First-principles data

Compound	Space group	System	Theory	Remark	Result	experiment
Ni3Sn3Sb	Cm	(100)-plane biaxial strain: +1.5%, cell clamped out of plane	PBE	-	⟨dNN⟩ 2.639 Å; shortest Sn–X distance (X in the first shell) 2.572 Å; longest Sn–neighbour distance in the first coordination sphere 3.049 Å	-
Sr2TiTaO6	P4/mmm	+1.5% axial strain in the [100] direction	MACE-MPA-0 (machine-learned potential)	-	total energy per atom referenced to zero strain 2.455 meV per atom; σ (uniaxial, tension positive) 3.967 GPa	-
CdTe	-	+0.5% axial strain in the [001] direction	r2SCAN	-	theoretical bandgap energy 1.1 eV	unstrained CdTe (sphalerite, F-43m): band gap 1.5 eV (at Γ)
MoZrN2	P4/mmm	-	PET-OMat-S (machine-learned potential)	-	atomic volume 11 Å³ per atom	-
HfVN2	P4/mmm	FM ordering	WC	-	density of states within about 0.4 eV of the Fermi energy 0.675 states/eV per atom; degree of spin polarisation around EF 34.93 %	-
orthorhombic ZnGeN2	Pna21	(100) plane strained biaxially by -1.5%	B3LYP	-	theoretical minimum vertical band gap 3.546 eV	unstrained ZnGeN2 (Pna21): band gap 3.2 eV
NaI	Fm-3m	+2.4% biaxial strain in the (001) plane	MACE-MPA-0 (machine-learned potential)	-	atomic volume 36 Å³ per atom	unstrained NaI (Fm-3m): volume 33.90 Å³/atom (diffraction)
CuNi7	Fm-3m	-	PBE	-	density of states within about 0.2 eV of the Fermi energy 1.435 states/eV per atom; degree of spin polarisation around EF -76.17 %; maximum local spin moment 0.655 μ_B	-
epsilon-FeSi	P213	-1% axial strain in the [001] direction	PBE	without LO-TO splitting	highest-frequency Γ mode without LO–TO splitting 471 cm⁻¹	unstrained FeSi (cubic B20, P213): highest zone-centre phonon 454 cm⁻¹ (single crystal, 4 K, far-infrared reflectivity)
BaYCo4O7	Cmc21	-	r2SCAN	-	net spin moment 0.1 μB per atom	-
MnNiTe2	P-3m1	-	PBE	-	net spin moment 0.8 μB per atom	-
kyanite (Al2SiO5)	-	-1.5% axial strain in the [001] direction	PBEsol	-	atomic volume 9 Å³ per atom	unstrained Al2SiO5 (P-1): volume 9.13 Å³/atom (diffraction)
Li3In	Pm-3m	-	PBE	-	bulk modulus B 23 GPa	-
Ga5PAs3Sb	Cm	-	PET-MAD-S 1.6 (machine-learned potential)	-	bulk modulus B 62 GPa	-
Cd2GeSiO6	R3	-	SevenNet-0 (machine-learned potential)	-	lowest q = 0 optical phonon frequency ν_opt (minus sign if imaginary) 102.4 cm⁻¹	-
MnFeCo2	Imm2	(001) plane strained biaxially by -2.4%	MEAM (force field)	-	total energy per atom referenced to zero strain 15.79 meV per atom; mean in-plane stress (negative in compression) -9.656 GPa	-
anti-NiAs-type NbN	-	initial space group P63/mmc	BLYP	-	density of states within about 0.2 eV of the Fermi energy 0.220 states/eV per atom; ⟨vF⟩ 3.970 10⁵ m/s; E − E_rocksalt -159.4 meV per atom	-
Zn2SSe	P3m1	(0001) plane strained biaxially by -2.4%	r2SCAN	-	lattice parameter a 3.811 Å; lattice constant c 25.95 Å; ρ 4.920 g cm⁻³; ⟨dNN⟩ 2.352 Å; shortest Se–X distance (X in the first shell) 2.395 Å; longest Se–neighbour distance in the first coordination sphere 2.445 Å	-
HfPtSi2	Pmc21	-3.6% biaxial strain in the (010) plane	PBE	-	density of states within about 0.2 eV of the Fermi energy 0.443 states/eV per atom; total energy per atom referenced to zero strain 24.25 meV per atom; mean in-plane stress (negative in compression) -6.931 GPa	-
In2GaAlS6	P-6m2	at 4 GPa	PBEsol	-	atomic volume 20 Å³ per atom	-
monoclinic Cu2SnS3	-	-0.8% axial strain in the [010] direction	LDA	-	longest Sn–neighbour distance in the first coordination sphere 2.496 Å; mean strain normal to the load axis 0.266 %	-
ZrSiC2	P63mc	-	SevenNet-0 (machine-learned potential)	-	lowest q = 0 optical phonon frequency ν_opt (minus sign if imaginary) 82.24 cm⁻¹	-
NiPdGeSi	Pmn21	-	PBE	-	density of states within about 0.2 eV of the Fermi energy 0.297 states/eV per atom	-
TiNbCSi	R3m	-	PET-OMAD-S (machine-learned potential)	without LO-TO splitting	highest-frequency Γ mode without LO–TO splitting 666 cm⁻¹	-